Within r2SCAN+rVV10, triclinic Ge₄Se₃S (P1̄, triclinic) is found to have a B_0 of 29 GPa.

HfRhAs (Pnma) was studied in DFT (r2SCAN), where its B_0 equals 196 GPa.

Within DFT (r2SCAN), cubic Mo₃Re₂C (P4₁32, cubic) is found to have a B_0 of 327 GPa.

triclinic KSiNH₄F₁₄ (P1, triclinic) was studied in DFT (r2SCAN), where its B_0 equals 13 GPa.

zincblende mercury selenide was studied in r2SCAN+rVV10, where its B_0 equals 53 GPa. As measured, it has a bulk modulus of 50 GPa.

orthorhombic NiMnO₃ (Pnnm, orthorhombic) was studied in r2SCAN+U, where its B_0 equals 151 GPa.

Within DFT (r2SCAN), cubic NaLaMgWO₆ (F4̄3m, cubic) is found to have a B_0 of 132 GPa.

hexagonal CoIr₂ (P6₃mc, hexagonal) was studied in DFT (r2SCAN), where its B_0 equals 308 GPa.